Within r2SCAN, Ga2Al2PAs3 in Cm (-1% uniaxial strain along [100]) is found to have a calculated band gap of 1.4 eV.
Pd1 Si1 in Pm-3m, No. 221 was studied in SCAN, where its calculated band gap equals 0.0 eV. Experimentally, Pd1 Si1 (B31, Pnma) has a band gap of 0 eV (a metal, no gap).
Within PBEsol, Fe12Pt3Pd in I4/mmm (+2% uniaxial strain along [001], other dimensions held) is found to have a calculated band gap of 0.0 eV.
Within HSE06@PBE, MgS in P63mc (at 4.5 GPa) is found to have a calculated band gap of 4.9 eV.
Mo1 S2 Te2 W1 in P-6m2, No. 187 (biaxial ε<sub>∥</sub> = +4.5%, (0001) plane) was studied in r2SCAN, where its calculated band gap equals 0.0 eV.
Ge8 S3 Se4 Te1 in Pm, No. 6 ([001], [010] shear strain component = +4.5%) was studied in rev-vdW-DF2, where its calculated band gap equals 0.7 eV.
Within PBEsol, wurtzite GaN is found to have a calculated band gap of 1.7 eV. In the lab, it shows a band gap of 3.4 eV (wurtzite, optical).
CaTiO3 in Pm-3m was studied in RPBE, where its calculated band gap equals 1.9 eV. When CaTiO3 (Pnma) is measured, the band gap is 3.5 eV (approximate value).
Ba2 La1 O6 Ta1 in C2/m, No. 12 (biaxial ε<sub>∥</sub> = +2%, (001) plane) was studied in PBEsol0, where its calculated band gap equals 5.7 eV.
O8 Si1 Ti3 in C2/m, No. 12 (biaxial ε<sub>∥</sub> = -1%, (001) plane) was studied in GW (G₀W₀@PBE), where its calculated band gap equals 3.0 eV.
Within HSE06@PBE, As1 B1 Ga1 N1 in P-6m2, No. 187 is found to have a calculated band gap of 1.0 eV.
Ba2 O6 Pb1 Zr1 in P4/mmm, No. 123 was studied in HSEsol, where its calculated band gap equals 1.2 eV.
Within HSE06, Al1 In1 N2 in Cm, No. 8 (biaxial ε<sub>∥</sub> = +1.5%, (001) plane) is found to have a calculated band gap of 2.3 eV. Experimentally, Al0.5In0.5N (alloy, wurtzite, P63mc) has an optical gap of 2.56 eV (film, sputtered on sapphire, degenerate n-type 10^20-10^21 cm-3, Burstein-Moss shifted).
Within HSE06, Ge1 Si1 in Cm, No. 8 (biaxial ε<sub>∥</sub> = -1.6%, (010) plane) is found to have a calculated band gap of 0.9 eV. Experiment gives Si0.5Ge0.5 (alloy, amorphous) an optical gap of 1.45 eV (film, hydrogenated a-Si,Ge:H, about 50 at.% Ge, glow discharge, Tauc plot).
LaYAl2O6 in I-42m (-3% biaxial strain in the (001) plane) was studied in HSE06@PBE, where its calculated band gap equals 5.1 eV.
KMgSb in P4/nmm was studied in HSE06@PBE, where its calculated band gap equals 2.0 eV.